Computed values

crystal	symmetry	theory	remark	computed Eg [eV]	experiment
Pt₃Pd₄Ni₂	I4mm	r2SCAN	-	0.00	-
Al₆AgLa₁₁B₆₀	Pmm2	r2SCAN	-	0.00	-
ThMg₂Ca₂Ge₃O₁₂	I4₁/acd	HSE06	-	5.12	-
NiFeAs₄	P2/m	r2SCAN	-	0.00	-
Al₃Hg₂Ag₃Te₈	P4̄	r2SCAN+rVV10	-	0.94	-
K2Nb3O6	P63/mcm	r2SCAN	-	0.00	-
C₂SF₆	P2₁/m	HSE06	-	6.47	-
ordered InSb₀.₅P₀.₅	I4̄2d	r2SCAN+rVV10	-	0.46	-
HgAgLiGeSe₄	I4̄	HSE06 with spin-orbit coupling	-	1.23	-
ordered Sn₀.₁₂₅Ge₀.₅Si₀.₃₇₅	I4̄2m	r2SCAN+rVV10	-	0.65	-
La2GeTe	R-3m	HSE06	-	0.00	-
OsIr₅Ni₁₀Te₃₂	C2	r2SCAN	-	0.00	-
Zr₅Bi₂O₁₃	P2₁/c	HSE06	-	3.59	-
Y7V8O24	P1	HSE06	-	1.41	-
PdRaSi	P2₁3	r2SCAN	-	0.00	-
BiSb₃O₂₀As₄	P1	HSE06	-	3.27	-
Os₄ScHo	P6₃mc	r2SCAN	4f levels left out	0.00	-
ZrSb₂O₇	C2/c	HSE06	-	3.42	-
Tl2SnO3	Cmcm	HSE06	-	2.09	-
TlGeCl3	Pc	HSE06	-	3.75	-
Ta3Co2PtAu	Cmmm	r2SCAN	-	0.00	-
MgCaTe₂	P3̄m1	r2SCAN+rVV10	-	1.91	-
Al₂Rh₃S	I4/mmm	r2SCAN	-	0.00	-
MoOsAlSi2	I4mm	r2SCAN	-	0.00	-
La₂Sr₂Se₅	P3̄m1	G0W0 with spin-orbit coupling	-	3.36	-
GaAl2N3	Cmc21	HSE06	-	4.82	GaAl2N3 (alloy, P63mc): band gap = 4.87 eV (film, optical transmittance and reflectance)
Ga₂Se₅	C2/m	HSE06	-	1.86	-
CdZnS2	Pmc21	HSE06	-	2.66	-
Ce(CO₃)(OH)₂	P2₁	HSE06	-	2.50	-
InSc₂Te₄	Cmcm	HSE06	-	0.00	-
AuYO₂	P6₃/mmc	HSE06	-	3.65	-
ordered Mg₀.₅Zn₀.₅O	I4₁/amd	r2SCAN	-	2.60	Mg0.5Zn0.5O (alloy, P63mc): band gap = 4.5 eV (film)